DFT results

DFT (PBE) predicts that aluminum arsenide (AlAs) (+2% biaxial strain parallel to (111), zero out-of-plane strain) has a computed band gap E_g of 1.41 eV. Experimentally, unstrained AlAs (F-43m) has a band gap of 2.23 eV (4 K).

PET-OMat-S (machine-learned potential) gives hexagonal tungsten carbide (remark: without LO-TO splitting) an ω_max(Γ) of 613 cm-1.

DFT (PBEsol) predicts that fluorite-type strontium chloride (#225) has a mean atomic volume of 27.5 Å³ per atom. Measurements on SrCl2 (Fm-3m) find a volume of 28.23 Å³/atom (diffraction).

r2SCAN meta-GGA gives PtCuAl2 (#187) a DOS near E_F (about ±0.2 eV) of 0.318 states/eV per atom.